Calculated properties

crystal & space group & case & theory & remark & result & measured \\
\hline
V5Mo3 & Cmmm & - & r2SCAN & - & a 8.410 Å; unit-cell parameter b 8.795 Å; cell parameter along the c axis 3.048 Å; mass density 7.992 g/cc; mean nearest-neighbor separation 2.593 Å & - \\
rhombohedral BeMg4SSe4 & No. 160 & - & HSE06 & - & calculated direct gap Eg,dir 3.596 eV; directionally averaged hole effective mass (harmonic mean) 0.644 m_0; isotropic shear modulus μ (Hill approximation) 19.78 GPa; isotropic Young's modulus in the Voigt–Reuss–Hill (VRH) scheme 52.94 GPa; elastic stiffness coefficient c11 82.89 GPa; elastic stiffness coefficient c12 39.70 GPa & - \\
rhombohedral LiFeSn2O6 & No. 146 & - & r2SCAN & not the ground state; doubtful & electron effective mass 4.05 m_0 & - \\
trigonal Al2PAs & No. 156 & uniaxial strain ∥ [0001]: +3%, transverse dimensions constant & PBEsol & - & energy difference ΔE with respect to the unstrained lattice 9.299 meV per atom; tension-positive uniaxial stress 4.545 GPa & - \\
monoclinic MgSi & No. 11 & - & r2SCAN+D3(BJ) & - & ΔEf -0.03 eV atom⁻¹ & - \\
rhombohedral Ca2Au3Si & No. 166 & cell parameters taken from Ca2Pd3Si & HSE06 & - & softest optical mode frequency at q = 0 (negative if unstable) 50.47 cm^-1 & - \\
Mg2ZnCd2S2Te3 & Cm & - & r2SCAN+D3(BJ)-ATM & - & electron effective mass 0.17 m_0 & - \\
tetragonal AgInGa4S4Se4 & No. 111 & - & HSE06 & - & cell volume per atom 24.5 Å³/atom & - \\
Heusler TiRu2Sn & - & - & HSE06 & - & calculated direct gap Eg,dir 0.737 eV & - \\
chi-WCo3 & - & [0001] axis strained uniaxially by -2% & PBEsol & without LO-TO splitting & top zone-centre optical mode 335 cm^-1 & - \\
GaAl4As2P3 & I-4m2 & - & HSE06 & - & calculated direct gap Eg,dir 2.120 eV & - \\
tetragonal Zr2CuH2 & No. 139 & cell parameters taken from Zr2PdH2 & PBEsol & without LO-TO splitting & top zone-centre optical mode 1135 cm^-1 & - \\
columbite-type SnO2 & - & under biaxial strain of +1.6% in the (001) plane & LDA & - & cell volume per atom 11.7 Å³/atom & unstrained SnO2 (P42/mnm): volume 11.91 Å³/atom (diffraction) \\
rhombohedral Zn5S2Se2Te & No. 160 & - & r2SCAN & - & calculated direct gap Eg,dir 0.802 eV & - \\
RbNaZnSe2 & I-4m2 & - & RS-DDH & - & calculated direct gap Eg,dir 2.617 eV & - \\
tetragonal Ti2AlRh & No. 123 & - & MS2 & - & density of states within about 0.2 eV of the Fermi energy 1.048 states/eV per atom; Fermi-surface average of vF 3.282 10⁵ m/s & - \\
rhombohedral MoN & No. 160 & cell parameters taken from TiN & PBEsol & - & density of states within about 0.2 eV of the Fermi energy 0.400 states/eV per atom; Fermi-surface average of vF 5.956 10⁵ m/s; direction-averaged ωp 6.469 eV; in-plane Drude plasma frequency 7.417 eV; intraband plasma energy for polarisation parallel to the c axis 3.940 eV; product of resistivity and electron mean free path, averaged over directions 7.446 10⁻¹⁶ Ω m² & - \\
B7PSb6 & I-4m2 & - & PBEsol & - & elastic stiffness coefficient c44 108.0 GPa; ν_VRH 0.184; empirical Vickers hardness estimate 13.52 GPa; speed of sound (longitudinal, polycrystalline) 6.255 km/s; polycrystalline transverse sound velocity 3.893 km/s; Debye temperature derived from elastic moduli 498.6 K & - \\
orthorhombic MnIr & No. 65 & - & PBEsol & not the ground state & softest optical mode frequency at q = 0 (negative if unstable) 64.63 cm^-1 & - \\
Cs6AgAuO2 & P-6m2 & - & HSE06 & doubtful: it includes the strain energy of another functional's geometry & enthalpy of mixing ΔH_mix from the P63/mmc end members Cs3AuO and Cs3AgO 1.786 meV per atom & - \\
monoclinic K2WO2F4 & No. 12 & - & PBEsol & - & highest Γ-point phonon frequency of the simulation cell 852.7 cm^-1 & - \\
AlBN2 & P-4m2 & +0.75% biaxial strain in the (110) plane & PET-MAD-S 1.6 (machine-learned potential) & without LO-TO splitting & top zone-centre optical mode 952 cm^-1 & - \\
trigonal HfMo4Se10 & No. 164 & - & optB88-vdW & - & density of states within about 0.4 eV of the Fermi energy 0.607 states/eV per atom & - \\
trigonal WZrS2Se2 & No. 156 & under biaxial strain of -0.8% in the (0001) plane & r2SCAN+rVV10 & without LO-TO splitting & top zone-centre optical mode 394 cm^-1 & - \\
tetragonal Ni2B & No. 140 & under biaxial strain of -1% in the (001) plane & HSE06 & - & calculated energy band gap 0.00 eV & unstrained Ni2B (I4/mcm): band gap 0 eV (metallic, no gap) \\
half-Heusler TaRuSb & - & [001] axis strained uniaxially by +1.2% & HSE06 & - & calculated energy band gap 1.27 eV & - \\
trigonal Ga6PAs5 & No. 156 & - & r2SCAN & - & a 3.968 Å; cell parameter along the c axis 19.64 Å; mass density 5.109 g/cc; mean nearest-neighbor separation 2.427 Å & - \\
rhombohedral InGa4P5 & No. 160 & - & HSE06 & - & calculated energy band gap 1.98 eV & - \\
LuZr3Al8 & P3m1 & - & PET-OMat-S (machine-learned potential) & - & B0 105 GPa & - \\
monoclinic Fr2Ag3I2Br3 & No. 12 & - & r2SCAN & - & mass density 5.625 g/cc; mean nearest-neighbor separation 2.949 Å; a 16.37 Å; unit-cell parameter b 4.886 Å; cell parameter along the c axis 10.33 Å; angle between the a and c axes of the conventional cell 115.5 ° & - \\
tetragonal CuAgHgSnS4 & No. 82 & under biaxial strain of +2.25% in the (001) plane & r2SCAN & - & relative change in the (001) interplanar spacing -3.369 % & - \\
rhombohedral InAlN2 & No. 160 & - & PET-MAD-S 1.6 (machine-learned potential) & - & cell volume per atom 12.9 Å³/atom & - \\